{"formula": "WRh2Al", "sg": "P4/mmm, no. 123", "case": "+2% (100) biaxial strain", "xc": "PET-OMat-S (machine-learned potential)", "volume per atom [Å3/atom]": 14.6}
{"formula": "HfVSb", "sg": "I4/mmm, no. 139", "xc": "HISS+SOC", "volume per atom [Å3/atom]": 18.8}
{"formula": "Cs2LiCrH6", "sg": "P-3m1", "case": "no spin", "xc": "DFT-LDA", "volume per atom [Å3/atom]": 15.2}
{"formula": "ordered CaHf0.5Ti0.5O3", "sg": "I4/m, no. 87", "case": "under uniaxial strain of +2.4% in the [100] direction", "xc": "r2SCAN meta-GGA", "volume per atom [Å3/atom]": 12.2}
{"formula": "D019 WCo3", "xc": "HSE06 hybrid DFT", "remark": "doubtful", "volume per atom [Å3/atom]": 11.5, "experiment": "volume = 11.69 Å³/atom (diffraction)"}
{"formula": "IrO2", "sg": "Pa-3", "xc": "r2SCAN meta-GGA", "volume per atom [Å3/atom]": 9.8, "experiment": "IrO2 (P42/mnm): volume = 10.68 Å³/atom (diffraction)"}
{"formula": "hexagonal diamond Sn", "sg": "P6_3/mmc, no. 194", "xc": "GFN1-xTB (tight binding)", "volume per atom [Å3/atom]": 34.5, "experiment": "Sn (I41/amd): volume = 27.05 Å³/atom (diffraction)"}
{"formula": "Ga4NP2As", "sg": "Pmm2, no. 25", "xc": "DFT-LDA", "volume per atom [Å3/atom]": 17.9}